First-principles data

When ordered AlAs0.5Sb0.5 (R3m) is calculated with DFT (PBEsol), the volume is 26.0 Å3/atom.

We ran r2SCAN meta-GGA on the (11-20) ordered In0.5Ga0.5As0.5Sb0.5 surface (R3m) (8.5 Å film) and found that its surface energy γ is 0.37 J/m2.

When the (1 1 0) zinc-blende CdTe surface (7.0 Å film) is calculated with HSE06@PBE, the E_vac − E_VBM is 5.72 eV. Experiment gives the (110) surface of CdTe (F-43m) an ionisation energy of 5.8 eV ((110) face).

When substitutional Zr on the Ti site (ZrTi) (15-fold site) in Ti7Nb3Si6 (P-62m) (1 in 14) is calculated with r2SCAN meta-GGA, the lattice parameter a is 7.484 Å, the c lattice constant is 5.118 Å, the average bond length at the dopant site (15 nearest neighbors) is 3.060 Å and the relative change in mean atomic volume is 1.034 %.

We ran r2SCAN meta-GGA on Co2NiPt2CuAl6 (Pmm2) (remark: doubtful: it includes the strain energy of another functional's geometry) and found that its excess enthalpy over a mechanical mixture of Pmm2 Co2Ni3CuAl6 and Pmm2 Co2Pt3CuAl6 is -22.68 meV/atom.

When substitutional Sb on the Mg site (SbMg) (6-fold site) in alpha-Mg3Bi2 (P-3m1) (1 in 18) is calculated with DFT (PBEsol) (remark: doubtful), the substitution energy E_sub is 1.22 eV.

We ran DFT (PBE) on substitutional S on the F site (SF) (site 2 of 3) in Li6F5Cl (P2/m) (1 in 10) and found that its substitution energy E_sub is 5.55 eV.

We ran HSE06@PBE on 3R-MoS2 and found that its calculated direct gap Eg,dir is 2.433 eV.

When the (0001) alpha-Rh2O3 surface (7.0 Å film) is calculated with DFT (PBE), the electron affinity χ is 4.57 eV.

We ran DFT (PBE) on ordered W0.5Mo0.5O3 (Pmn2_1) and found that its electron effective mass is 0.76 m0.

When KRb2Au3Sb2 (R-3m) is calculated with PET-MAD-S 1.6 (machine-learned potential), the Debye temperature from elastic constants is 101.7 K.

When neutral antisite Zr on the Hf sublattice (ZrHf) (site 1 of 2) in ordered Hf0.75Zr0.25O2 (Pmm2) (24-atom cell, from the pure elements) is calculated with MACE-MPA-0+D3(BJ) (machine-learned potential), the formation enthalpy is 0.63 eV.

We ran DFT (PBE) on 4H-ZnS and found that its lattice parameter a is 3.845 Å, its c lattice constant is 12.58 Å, its volumetric mass density is 4.018 g/cm^3, its mean NN distance is 2.355 Å and its minimum distance between any two atoms is 2.355 Å. Experimentally, it has a = 3.814, c = 12.46 Å (4H). Experimentally, ZnS (phase not stated) has a density of 4.08 g/cm³.

We ran DFT (PBE) on a neutral Al-on-Pt antisite in B20 PtAl (P213) (32-atom cell) and found that its average DOS within approximately ±0.4 eV of the Fermi level is 0.179 states/eV per atom.

When the (11-20) NaYbS2 surface (R-3m) (7.7 Å film) is calculated with HSE06 hybrid DFT (remark: 4f levels left out), the E_vac − E_VBM is 5.74 eV.

We ran DFT (PBEsol) on AlNO4 (P21) and found that its volume is 11.1 Å3/atom.